Calculated properties

Ti₃HfSi₄ (space group No. 6); DFT-r2SCAN; unit cell dimension a 5.060 angstrom; b 3.667 angstrom; c 6.612 angstrom; mass density 5.880 g/cm^3; mean nearest-neighbor separation 2.500 angstrom; β (conventional cell) 90.50 degrees
B-type Sc2O3 (space group C2/m); rigid-ion Morse (force field); average volume per atom 11.6 Å³/atom [measured: Sc2O3 (Ia-3): volume = 11.80 Å³/atom (diffraction)]
Mn₂SbCl (space group No. 99); rev-vdW-DF2; average volume per atom 22.4 Å³/atom
body-centered cubic Ta; DFT-PBE; second-order elastic constant C44 78.94 GPa [measured: C44 = 81.8 GPa (single crystal, 298 K, adiabatic)]
CrZrN₂ (space group No. 187), on the lattice of ZrMoN2; SCAN (remark: doubtful); DOS near EF (about ±0.2 eV) 0.409 states/eV per atom; mean Fermi velocity ⟨vF⟩ 1.622 10⁵ m/s
CuHFCl (space group R3m), +1% biaxial strain in the (0001) plane; PBE+D3(BJ) (remark: doubtful); direction-averaged hole mass mh (harmonic mean) 0.867 mₑ
Ga6PAs2Sb3 (space group Pm), +1.5% uniaxial strain along [001]; DFT-PBE; maximum distance from As to its first-shell neighbors 2.538 angstrom; average transverse strain -0.333 %
SnMgSTe (space group No. 123); MACE-MPA-0 (machine-learned potential); second-order elastic constant C44 15.38 GPa; Poisson's ratio (Voigt–Reuss–Hill average) 0.284; speed of sound (longitudinal, polycrystalline) 4.012 km s⁻¹; polycrystalline transverse sound velocity 2.205 km s⁻¹; Debye characteristic temperature from elastic data 246.9 K
WSnK₂O₆ (space group No. 123); TPSS; calculated energy band gap 0.00 eV
PdCoNi6 (space group P4/mmm); MACE-MPA-0 (machine-learned potential); average volume per atom 11.6 Å³/atom
InAlN2 (space group P4/mmm); PET-MAD-S 1.6+D3(BJ) (machine-learned potential); lowest zone-center optical phonon frequency (negative if imaginary) -131.7 cm⁻¹
Ta₃Zr₂N₅ (space group No. 166); MACE-MPA-0 (machine-learned potential); incompressibility 310 GPa
ZrSi3O8 (space group Fmm2); AM05; average volume per atom 20.8 Å³/atom
TaWCN (space group Pmm2); MACE-MPA-0 (machine-learned potential); average volume per atom 10.6 Å³/atom
AgCu₃Br₄ (space group No. 215); DFT-HSE06; calculated minimum direct band gap 2.086 eV
rock salt CaSe (space group No. 225), +1.12% shear strain between [001] and [110]; PBE+D3(BJ); calculated minimum direct band gap 2.924 eV [measured: unstrained CaSe (NaCl structure, Fm-3m): smallest direct gap = 4.9 eV (2 K, at X)]